In the lab, PtHg2 (P4/mmm) shows a volume of 21.33 Å³/atom (diffraction). Calculations on PtHg2 in P4/mmm with GGA-PBE yield a cell volume per atom of 23.1 A^3/atom.
Experiment gives Zr5Pb3 (P63/mcm) a volume of 23.04 Å³/atom (diffraction). With rVV10, we obtain for Zr₅Pb₃ in P6₃/mcm a cell volume per atom of 24.3 A^3/atom.
Experiment gives Mg2SiO4 (Pnma) a volume of 10.31 Å³/atom (77 K, diffraction). With r2SCAN meta-GGA, we obtain for forsterite (magnesium orthosilicate) in Pnma a cell volume per atom of 10.3 A^3/atom.
Experiment gives Ni (Fm-3m) a volume of 10.94 Å³/atom (293 K, diffraction). With revTPSS, we obtain for face-centered cubic nickel a cell volume per atom of 10.3 A^3/atom.
As measured, Hf2Au (I4/mmm) has a volume of 20.19 Å³/atom (diffraction). Calculations on Hf₂Au in I4/mmm with AM05 yield a cell volume per atom of 19.8 A^3/atom.
Measurements on BeAl2O4 (Pnma) find a volume of 8.12 Å³/atom (298 K, diffraction). Calculations on chrysoberyl (beryllium aluminum oxide) with GGA-PBEsol yield a cell volume per atom of 8.2 A^3/atom.
In the lab, TmPt2 (Fd-3m) shows a volume of 17.97 Å³/atom (diffraction). With r²SCAN+rVV10, we obtain for cubic Laves phase TmPt₂ a cell volume per atom of 18.0 A^3/atom.
Measurements on CsYCdSe3 (Cmcm) find a volume of 30.91 Å³/atom (153 K, diffraction). Calculations on CsYCdSe₃ in Cmcm with HSE06+D3 yield a cell volume per atom of 29.7 A^3/atom.
With DFT-LDA, we obtain for LaRh in Cmcm a cell volume per atom of 22.0 A^3/atom.
With HSE06 hybrid DFT, we obtain for CdI2-type cobalt dibromide a cell volume per atom of 28.5 A^3/atom.
Measurements on Cd4As2Br3 (Pa-3) find a volume of 27.95 Å³/atom (150 K, diffraction). Calculations on Cd₄As₂Br₃ in Pa3̄ with OFR2 yield a cell volume per atom of 27.8 A^3/atom.
In the lab, OsP2 (Pnnm) shows a volume of 14.45 Å³/atom (120 K, diffraction). Calculations on marcasite-type osmium diphosphide in Pnnm with LAK yield a cell volume per atom of 15.0 A^3/atom.
When MgH2 (P42/mnm) is measured, the volume is 10.27 Å³/atom (diffraction). Calculations on alpha-MgH2 in P42/mnm with SCAN yield a cell volume per atom of 9.9 A^3/atom.
In the lab, LiCa3OsO6 (R-3c) shows a volume of 12.17 Å³/atom (290 K, diffraction). Calculations on LiCa₃OsO₆ in R3̄c with revPBE+D3 yield a cell volume per atom of 12.0 A^3/atom.
With PBE+D3, we obtain for orthorhombic ZnSiN2 in Pna21 a cell volume per atom of 10.3 A^3/atom.
In the lab, ICl (P21/c) shows a volume of 35.72 Å³/atom (diffraction). Calculations on ICl (iodine chloride) in P2₁/c with rVV10 yield a cell volume per atom of 33.5 A^3/atom.